Computed values

Q: What does DFT (r2SCAN) give for Sr3PbHf4Ge4O20 [P2]?
A: The shear modulus is 46 GPa and the elastic modulus (E) is 121 GPa.

Q: What does DFT (r2SCAN) give for monoclinic hafnium dioxide [P21/c]?
A: The driving force (−ΔE) for reaction with solid Si is 0.00 eV per Si atom and the relative mass increase Δm/m_0 for the first Si uptake step is 0.0 %.

Task: estimate the DFT (r2SCAN) result for the (11-20) facet of scandium orthoaluminate [R3c].
Answer: surface formation energy 1.7 J m⁻²

Q: What does r2SCAN+rVV10 give for NaW2SbO8 [P1]?
A: The density ρ is 6.71 g cm⁻³, the ΔE vs. competing phases is 42 meV/atom and the energy of cohesion is 5.76 eV/atom.

Task: estimate the r2SCAN+rVV10 result for SiAsH [R3m].
Answer: net spin moment 0.0 μB/atom

Experiment gives Ta0.5Hf0.5N0.5O1.5 (alloy, P21/c) a smallest direct gap of 2.66 eV (diffuse reflectance) and a band gap of 2.27 eV (diffuse reflectance).
Task: estimate the r2SCANh result for HfTaO3N [P21].
Answer: calculated min. direct gap 4.15 eV, calculated electronic band gap E_g with SOC included 4.06 eV, density ρ 10.52 g cm⁻³ and ΔE vs. competing phases 53 meV/atom

Experimentally, Ag2ZnSnS4 (pirquitasite, I-4) has a density of 4.822 g/cm³ (calculated from X-ray cell, X-ray diffraction).
Q: What does DFT (r2SCAN) give for AZTS [Pmn21]?
A: The density ρ is 4.77 g cm⁻³ and the energy of cohesion is 3.27 eV/atom.

Q: What does SCAN give for KNbN2 [I-42d]?
A: The formation enthalpy is -1.0 eV/atom.

Task: estimate the HSE06+D3 result for Pb2Bi2Te2Se2S [P-3m1].
Answer: volume per atom 29 Å³ per atom

Task: estimate the DFT (r2SCAN) result for K2BeSi4 [Pmmn].
Answer: net spin moment 0.0 μB/atom

Q: What does r2SCAN+rVV10 give for ordered In0.5Ga0.5Te [R3m] (temperature: 300)?
A: The maximum directional lattice thermal conductivity at room temperature from the Boltzmann transport equation with r2SCAN is 10.19 W/(m·K), the direction-averaged phonon thermal conductivity of the isotopically pure crystal at room temperature from the Boltzmann transport equation with r2SCAN is 7.38 W/(m·K), the relative weight of four-phonon processes in the scattering of heat-conducting phonons at room temperature (r2SCAN Boltzmann transport) is 14.3 %, the MFP below which phonons contribute 50% of κ_lat at room temperature (r²SCAN, BTE) is 76.6 nm, the a-axis lattice thermal conductivity at room temperature (r2SCAN, phonon BTE) is 10.19 W/(m·K) and the κ_lat,b (300 K, BTE, r2SCAN) is 10.19 W/(m·K).

Q: What does r2SCAN+U give for KGaV2O7 [P21]?
A: The bulk modulus is 23 GPa.

Task: estimate the hybrid DFT (HSE06) result for AgBi2Cu3O7 [P2/m].
Answer: density ρ 7.92 g cm⁻³ and ΔE vs. competing phases 152 meV/atom

Measurements on CdSnO3 (R-3) find a band gap of 3.07 eV (ilmenite).
Task: estimate the HSE06+D3 result for ilmenite-type cadmium metastannate.
Answer: calculated energy gap 3.0 eV

Q: What does DFT (r2SCAN) give for Sb2P3N7 [C2/c]?
A: The net spin moment is 0.0 μB/atom.

Q: What does r2SCAN+U give for BaCr2VO6 [C2/m]?
A: The Λ_50 (r2SCAN+U phonon BTE, 300 K) is 16.2 nm and the four-phonon contribution to the total scattering rate of heat-carrying phonons at room temperature (BTE, r2SCAN+U) is 3.8 %.

Task: estimate the hybrid DFT (HSE06) result for LiHg2InS4 [I-42m].
Answer: volume per atom 24 Å³ per atom

Task: estimate the r2SCAN+rVV10 result for the (11-20) facet of ZnSi2S [R3m].
Answer: surface formation energy 1.2 J m⁻²

Q: What does r2SCAN+rVV10 give for Cd4Mn5SbTe8 [I-4m2]?
A: The density ρ is 5.31 g cm⁻³, the ΔE vs. competing phases is 80 meV/atom, the energy of cohesion is 2.95 eV/atom and the total density of states (TDOS) at E_F is 0.26 per eV per atom.

Q: What does the Boltzmann equation for a metal (on r2SCAN's electron-phonon coupling, with PBEsol's spin-orbit correction) give for CaHf3B8 [P6/mmm] (spin-orbit: if heavy)?
A: The phonon contribution to the electrical resistivity at room temperature is 12.50 μΩ-cm, the lowest principal value of ρ_e-ph at room temperature from r2SCAN with any correction for spin-orbit interaction is 10.30 μΩ-cm, the resistivity along the most resistive direction divided by that along the least resistive (r²SCAN, any spin-orbit correction included) is 2.11, the electronic mean free path ℓ at room temperature from r²SCAN, with any spin–orbit coupling correction included is 19.0 nm, the Drude momentum relaxation time of electrons at room temperature in r2SCAN, with any spin-orbit coupling correction included is 24.5 fs and the line resistivity at 8 nm linewidth and 300 K (square cross-section, r2SCAN with any spin-orbit coupling correction) is 27.5 μΩ-cm.

Q: What does HSE06+D3 give for InGaTeSe [R3m]?
A: The calculated energy gap is 1.1 eV.

Task: estimate the r2SCAN+U result for Sm2V2O7 [Fd-3m].
Answer: density ρ 6.55 g cm⁻³ and ΔE vs. competing phases 81 meV/atom

Task: estimate the DFT (PBEsol) result for HgP2 [Pna21] (temperature: 300).
Answer: κ_lat,c (300 K, BTE, PBEsol) 3.53 W/(m·K)

Q: What does hybrid DFT (HSE06) give for NaBC [P63/mmc]?
A: The calculated energy gap is 1.8 eV.